First-principles data

compound & space group & system & theory & result & lab value \\
\hline
gamma-Si3N4 & Fd-3m & +1.5% biaxial strain in the (001) plane & r2SCAN+D3(BJ) & electron effective mass 0.38 mₑ & Si3N4 (amorphous): electron mass 0.5 m_e (film, approximate value) \\
kesterite Cu$_2$ZnSnS$_4$ & - & (001) biaxial strain, ε = +2% & PET-OMat-S (machine-learned potential) & volume 20.6 Å^3/atom & unstrained Cu2ZnSnS4 (I-4): volume 20.02 Å³/atom (293 K, diffraction) \\